DFT results

According to DFT-r2SCAN, the Cl_F defect in CrCaF₄ (I4/mcm) (1 in 16) has a lattice constant a of 5.530 Å, a lattice constant c of 10.73 Å, a mean distance from the doped site to its nearest neighbour of 2.280 Å and a change in volume per atom of 4.961 %.

According to DFT-PBEsol, Ge substituting for Si in Mn3Si (Fm-3m) (25% Ge) (remark: doubtful) has a lattice constant a of 5.595 Å, a mean distance from the doped site to its 8 nearest neighbours of 2.444 Å and a change in volume per atom of 1.558 %.

According to DFT-PBE, C54 TiSi₂ has a lattice constant a of 4.804 Å, a lattice constant b of 8.261 Å and a lattice constant c of 8.563 Å. In the lab, TiSi2 (Fddd) shows a = 4.8, b = 8.268, c = 8.552 Å (diffraction, on the paper's own axes).

At the DFT-PBEsol level, the Sb_Si defect in 2H-SiC (under -0.75% of biaxial strain in the (0001) plane, 12.5% Sb) shows a lattice constant a of 3.052 Å, a lattice constant c of 5.233 Å, a mean distance from the doped site to its 4 nearest neighbours of 2.060 Å and a change in volume per atom of 3.198 %.

According to DFT-PBE, triclinic KIO3 (P1) has a lattice constant a of 7.796 Å, a lattice constant b of 7.801 Å and a lattice constant c of 7.811 Å. Experimentally, it has a = 7.744, b = 7.718, c = 7.733 Å (on the paper's own axes).

At the DFT-PBE level, FeNi (R3̄m) shows a lattice constant a of 2.515 Å, a lattice constant c of 12.40 Å, a density of 8.402 g/cm³, a mean distance to the nearest neighbour of 2.515 Å and a shortest distance between two atoms of 2.515 Å. As measured, FeNi (tetrataenite, P4/mmm) has a density of 8.28 g/cm³.

According to DFT-PBE, the Pb_In defect (4-fold site) in tetragonal InTe (1 in 16) has a lattice constant a of 8.554 Å, a lattice constant c of 7.316 Å, a mean distance from the doped site to its 4 nearest neighbours of 3.077 Å and a change in volume per atom of -0.163 %.

According to DFT-PBEsol, the Ta_Mo defect in ordered Hf₀.₅Zr₀.₅W₀.₅Mo₁.₅ (R3m) (1 in 12) has a lattice constant a of 5.315 Å, a lattice constant c of 13.11 Å, a mean distance from the doped site to its 6 nearest neighbours of 2.693 Å and a change in volume per atom of 0.664 %.

According to DFT-PBEsol, Hg₃Te₂Br₂ (I2₁3) has a lattice constant a of 9.618 Å. Experimentally, it has a = 9.53 Å.

At the DFT-PBEsol level, In2AsSb (R3m) shows a lattice constant a of 4.462 Å, a lattice constant c of 43.67 Å, a density of 5.641 g/cm³, a mean distance to the nearest neighbour of 2.697 Å and a shortest distance between two atoms of 2.631 Å.

According to DFT-PBE, Ga substituting for Si in Co4SiGe3 (R3) (1 in 4) has a lattice constant a of 6.513 Å, a lattice constant c of 7.963 Å, a mean distance from the doped site to its 13 nearest neighbours of 2.671 Å and a change in volume per atom of 0.789 %.

At the DFT-PBE level, Ni3Si (Pm-3m) shows a lattice constant a of 3.506 Å. In experiments on it, a = 3.497 Å (L1_2).